Computed values

When KNaCdSnS4 in #82 is calculated with LDA, the orientationally averaged effective hole mass (harmonic average) is 0.779 m0. When C26H8Br2F14N2O4 in #2 (under 2 GPa) is calculated with SevenNet-l3i5+D3(BJ) (machine-learned potential), the V/N is 10.3 Å³ per atom. Experiment gives C26H8Br2F14N2O4 (P-1) at ambient pressure a volume of 11.57 Å³/atom (100 K, diffraction). We ran OFR2 on As4Te3 in R-3m and found that its electronic DOS in a window of about ±0.2 eV centered on the Fermi energy is 0.085 states/eV per atom. When Lu2CCl2 in R-3m is calculated with r²SCAN+D4, the computed direct band gap is 1.380 eV. When Pb3O4 in #55 is calculated with optB88-vdW, the computed VBM–CBM gap is 1.21 eV. Experimentally, Pb3O4 (red lead, P42/mbc) has a band gap of 2.25 eV. We ran SCAN on In3Sb2As in #139 and found that its electronic DOS in a window of about ±0.2 eV centered on the Fermi energy is 0.549 states/eV per atom. When In4Se3 in #166 is calculated with PET-OMAD-S (machine-learned potential) (remark: without LO-TO splitting), the highest optical phonon frequency at Γ is 134 cm^-1. When TiNiAl6 in #5 (-1.6% [100] uniaxial strain) is calculated with HSEsol, the electronic DOS in a window of about ±0.4 eV centered on the Fermi energy is 0.283 states/eV per atom, the energy relative to the unstrained structure is 1.930 meV per atom and the applied uniaxial stress (σ > 0 for tension) is -2.770 GPa. When Na2UO3 in #12 is calculated with PBEsol+U, the maximum local spin moment is 2.088 Bohr magnetons. We ran HISS on C24H56BiI9N4 in #2 (+3% strain along [010], no Poisson relaxation) and found that its computed direct band gap is 3.170 eV and its orientationally averaged effective hole mass (harmonic average) is 3.095 m0. When unstrained C24H56BiI9N4 (P-1) is measured, the optical gap is 1.58 eV (absorption onset). When NpSn3 in #123 (biaxially strained by +1% in the (100) plane) is calculated with PBEsol, the total magnetic moment per atom is 0.00 μB per atom. When NbV3Mo2Si2 in #25 (+1% [010] uniaxial strain) is calculated with MACE-MPA-0 (machine-learned potential), the V/N is 14.5 Å³ per atom. When HfZr5C6 in #191 is calculated with r²SCAN+D3(BJ), the electronic DOS in a window of about ±0.4 eV centered on the Fermi energy is 0.399 states/eV per atom. We ran PBEsol on Ge5C7 in #8 (-3.6% biaxial strain in (001), no Poisson relaxation) (remark: doubtful) and found that its energy relative to the unstrained structure is 42.99 meV per atom. We ran r²SCAN+D4 on C4H6O2S2 in #2 and found that its formation energy per atom is -0.41 eV per atom. We ran PET-OMAD-S+D3(BJ) (machine-learned potential) on Zr2Sn2S7Se in #156 and found that its formation energy per atom is -1.11 eV per atom.